Simulation summary

BaSn6 [Cmcm]
functional: DFT (PBEsol)
density of states within about 0.4 eV of the Fermi level: 0.350 states/eV per atom

silicon(IV) selenide [No. 72], -0.75% uniaxial strain parallel to [100]
functional: SevenNet-l3i5+D3(BJ) (machine-learned potential)
volume: 26 Å³/atom
experiment: unstrained SiSe2 (Ibam): volume = 28.25 Å³/atom (diffraction)